orthorhombic ordered Sn0.25Si0.75O2 (Immm, orthorhombic) by r2SCAN -> cell length a 5.645 angstrom, unit cell dimension b 6.039 angstrom, c-axis lattice parameter 6.248 angstrom, ρ_calc 5.160 g/cc, mean NN distance 1.799 angstrom, minimum first-shell coordination distance d_min of Si 1.755 angstrom
NiTa2O6 (P42/mnm) by r2SCAN -> cell length a 4.731 angstrom, c-axis lattice parameter 9.102 angstrom, ρ_calc 8.421 g/cc, mean NN distance 1.990 angstrom [measured: a = 4.722, c = 9.15 Å (tri-rutile, powder, diffraction)]
Mn2Au3 (I4/mmm), +3% biaxial strain in the (001) plane by PBEsol -> cell length a 3.412 angstrom, c-axis lattice parameter 14.07 angstrom, ρ_calc 14.21 g/cc, mean NN distance 2.748 angstrom, minimum first-shell coordination distance d_min of Mn 2.744 angstrom, first-shell Mn bond distance (max.) 3.412 angstrom
Ga4NPSb2 (R3m) by r2SCAN -> cell length a 3.957 angstrom, c-axis lattice parameter 39.17 angstrom, ρ_calc 5.322 g/cc, mean NN distance 2.311 angstrom
monoclinic Hf2Nb2C3 (hafnium niobium carbide) (C2/m, monoclinic) by r2SCAN -> cell length a 10.80 angstrom, unit cell dimension b 3.235 angstrom, c-axis lattice parameter 5.507 angstrom, ρ_calc 10.26 g/cc, mean NN distance 2.199 angstrom, angle between the a and c axes of the conventional cell 103.1 deg
tetragonal CHN, pressurized to 4 GPa by HSE06+D3 -> cell length a 3.860 angstrom, c-axis lattice parameter 4.142 angstrom, ρ_calc 1.455 g/cc, mean NN distance 1.104 angstrom, minimum first-shell coordination distance d_min of H 1.082 angstrom, first-shell H bond distance (max.) 1.082 angstrom [measured: CHN (phase I (tetragonal, high-temperature), I4mm) at ambient pressure: a = 4.63, c = 4.34 Å (diffraction)]
rhombohedral Co3Al2Se6 (cobalt aluminum selenide) (R3, rhombohedral), all spins aligned parallel by PBEsol -> cell length a 6.531 angstrom, c-axis lattice parameter 18.66 angstrom, ρ_calc 5.093 g/cc, mean NN distance 2.304 angstrom
orthorhombic FeWO4Cl (Pmmn, orthorhombic), all spins aligned parallel by rev-vdW-DF2 -> cell length a 6.719 angstrom, unit cell dimension b 6.719 angstrom, c-axis lattice parameter 5.349 angstrom, ρ_calc 4.664 g/cc, mean NN distance 1.877 angstrom
CuNbO3 (P21/c), -0.8% biaxial strain in the (100) plane by r2SCAN -> cell length a 5.697 angstrom, unit cell dimension b 5.086 angstrom, c-axis lattice parameter 7.628 angstrom, ρ_calc 6.167 g/cc, mean NN distance 1.919 angstrom, minimum first-shell coordination distance d_min of Nb 1.891 angstrom
cubic Cr-Ru compound Cr2Ru (Fd-3m, cubic), pressurized to 1.5 GPa by r2SCAN -> cell length a 6.595 angstrom, ρ_calc 9.495 g/cc, mean NN distance 2.466 angstrom, minimum first-shell coordination distance d_min of Ru 2.734 angstrom, first-shell Ru bond distance (max.) 2.856 angstrom, (V − V_0)/V_0 -0.505 %
Cr2GaC MAX phase (P63/mmc), -2% biaxial strain in the (0001) plane by r2SCAN -> cell length a 2.797 angstrom, c-axis lattice parameter 12.59 angstrom, ρ_calc 7.228 g/cc, mean NN distance 2.115 angstrom, minimum first-shell coordination distance d_min of C 1.947 angstrom, first-shell C bond distance (max.) 1.947 angstrom [measured: unstrained Cr2GaC (MAX phase, P63/mmc): a = 2.88, c = 12.61 Å; unstrained Cr2GaC (P63/mmc): density 6.81 g/cm³ (theoretical density from lattice parameters)]
triclinic C5H5BrNO4Re (P-1, triclinic) by rVV10 -> cell length a 8.235 angstrom, unit cell dimension b 10.43 angstrom, c-axis lattice parameter 10.86 angstrom, ρ_calc 3.259 g/cc, mean NN distance 1.344 angstrom, minimum first-shell coordination distance d_min of Br 1.904 angstrom
tetragonal Cs2LuInI6 (cesium lutetium indium iodide) (I4/mmm, tetragonal) by r2SCAN -> cell length a 8.876 angstrom, c-axis lattice parameter 12.57 angstrom, ρ_calc 4.416 g/cc, mean NN distance 3.298 angstrom
orthorhombic Al5N3PAs (Imm2, orthorhombic), ε_biax = -1% in the (010) plane by r2SCAN -> cell length a 3.436 angstrom, unit cell dimension b 3.493 angstrom, c-axis lattice parameter 23.10 angstrom, ρ_calc 3.388 g/cc, mean NN distance 2.054 angstrom, minimum first-shell coordination distance d_min of As 2.333 angstrom
CoPdB2 (P21/c) by PBEsol -> cell length a 6.177 angstrom, unit cell dimension b 4.045 angstrom, c-axis lattice parameter 5.690 angstrom, ρ_calc 8.734 g/cc, mean NN distance 1.967 angstrom, angle between the a and c axes of the conventional cell 90.24 deg
VSn2PtS8 (P2/m) by rev-vdW-DF2 -> cell length a 6.226 angstrom, unit cell dimension b 3.559 angstrom, c-axis lattice parameter 11.10 angstrom, ρ_calc 4.994 g/cc, mean NN distance 2.488 angstrom, angle between the a and c axes of the conventional cell 90.10 deg